Benchmark for MgI2 (P-3m1)

Volume
- calculated, PBE: 40.09 Å³/atom
- experiment: 34.18 Å³/atom (150 K, diffraction)

Cohesive energy
- calculated, PBE: 2.44 eV/atom
- experiment: 2.52 eV per atom (heats of formation)
- experiment: 174.3 kcal/mol, or 2.519 eV per atom (298 K)
- experiment: 180 kcal/mol, or 2.602 eV per atom

Formation energy
- calculated, PBE: -1.068 eV/atom
- experiment: -86 kcal/mol, or -1.24 eV/atom (formation enthalpy, 298 K)
- experiment: -366.9 kJ/mol, or -1.268 eV/atom (formation enthalpy, hexagonal, 298 K)
- experiment: -86.8 kcal/mol, or -1.25 eV/atom (formation enthalpy, 298 K)
- experiment: -84.8 kcal/mol, or -1.23 eV/atom (formation enthalpy)

Density
- calculated, PBE: 3.84 g/cm³
- experiment: 4.43 g/cm³ (observed density)
- experiment: 4.4 g/cm³
- experiment: 4.48 g/cm³ (C6)